First-principles data

Task: estimate the r2SCAN-L result for Hf2Zr2MoWIr2 in P-4m2.
Answer: atomic volume 17.9 Å³/atom

Task: estimate the EAM (force field) result for AlAg in P4/mmm, tetragonal.
Answer: atomic volume 16.7 Å³/atom
Experimentally, AlAg (R-3m) has a volume of 17.18 Å³/atom (diffraction).

Q: What does DFT-PBEsol give for RuIrSr4O8 in Cmmm, orthorhombic (remark: doubtful)?
A: The atomic volume is 13.5 Å³/atom.

Q: What does DFT-PBEsol give for RuPdFe2Nb12 in Fm-3, cubic?
A: The atomic volume is 16.3 Å³/atom.